Measurements on unstrained C (Fd-3m) find a thermal conductivity of 2400 W/(m K) (single crystal, 295 K). Measurements on unstrained C (diamond, Fd-3m) find a thermal conductivity of 2000 W/(m K) (type I) and a thermal conductivity of 2000 W/(m K). At the GGA-PBEsol level, C (Fd-3m) (ε_[001] = -0.8%, uniaxial) shows a lowest zone-center optical phonon frequency (negative if imaginary) of 1312 cm-1, an average lattice thermal conductivity at 300 K of 2424 W/m·K, a phonon thermal conductivity perpendicular to the c-axis at 300 K of 2433 W/m·K, a κL,c(300 K) of 2406 W/m·K and a κl,avg (300 K, no isotope scattering) of 3328 W/m·K.